Computed values

[r²SCAN+rVV10] Bi2ZnFeTe5 in P-1: formation energy = -0.21 eV per atom
[HSEsol] Ag3VO4 (silver orthovanadate) in P212121: volume = 14.9 Å³ per atom; vs measured: Ag3VO4 (C2/c): volume 14.58 Å³/atom (100 K, diffraction)
[r²SCAN+U] Mo2O3 (molybdenum(III) oxide) in R-3c: computed band gap = 2.76 eV
[DFT (r2SCAN)] YAlB4(0 0 1) in Cmmm: work function = 3.14 eV
[DFT (r2SCAN)] ThFeRu2B2 in P-6m2: formation energy = 0.12 eV per atom
[hybrid DFT (HSE06)] Cs8TeSe3 in Pm-3m: computed band gap = 2.59 eV
[r²SCAN+U] MgMoO3 in Pnma: volume = 10.7 Å³ per atom
[DD-RSH-CAM with spin-orbit coupling] Cs4WS5 in P21/m: computed excess of the least direct gap over the band gap by DD-RSH-CAM = 0.00 eV
[DFT (r2SCAN)] Sr6TiRu3VO18 in R3: magnetic moment = 0.00 μB per atom
[DFT (r2SCAN)] IrOF4 in P-3c1 (remark: the magnetic order is undecided): magnetic moment = 0.00 μB per atom
[r²SCAN+rVV10] NiSb2Te5 in R-3m: magnetic moment = 0.00 μB per atom
[DFT-PBEsol] LaMoN3 in R3c: magnetic moment = 0.00 μB per atom
[DFT (r2SCAN)] Dy2PdGeO6 in P42/mnm: density = 7.86 g/cm³, energy above competing phases = 319 meV/atom
[r²SCAN+rVV10] BiGa2O5 in Pnnm: computed band gap = 0.71 eV
[r²SCAN+U] MnFeF6 in C2/c: largest atomic moment = 4.04 μB, magnetisation = 0.00 T, lead of parallel spins over the best other order = -46 meV per magnetic atom
[DFT-PBEsol] Ca6CoPd8Si3 in C2/m: density = 6.55 g/cm³, energy above competing phases = 34 meV/atom, states at Fermi level = 0.34 per eV per atom